DFT results

According to PBE0, tetragonal InScN₂ in P-4m2, No. 115 has a calculated direct band gap of 3.695 eV.
At the PBE+D3(BJ) level, tetragonal Sr₃Fe₂O₅Br₂ in I4/mmm, No. 139 (uniaxially strained by +0.75% along [001]) shows a N(E) within ~0.4 eV of E_F of 0.338 states/eV per atom, a spin polarisation in the vicinity of the Fermi level of -25.85 %, a largest on-site spin moment of 3.269 μB, an energy relative to the unstrained structure of 0.022 meV per atom and an axial stress under uniaxial loading (tensile positive) of 0.254 GPa. In experiments on unstrained Sr3Fe2O5Br2 (I4/mmm), the ordered moment is 4.08 μB (for Fe, 4 K, neutron powder diffraction).
According to LDA, HfCl4 in P2/c (+2.25% shear strain between [010] and [001]) has an energy relative to the unstrained structure of 0.527 meV per atom and a shear stress of 0.304 GPa.
According to SevenNet-0 (machine-learned potential), Y2CoSn8 in P4/mmm (remark: without LO-TO splitting) has a maximum zone-center phonon frequency (no LO-TO splitting) of 164 cm⁻¹.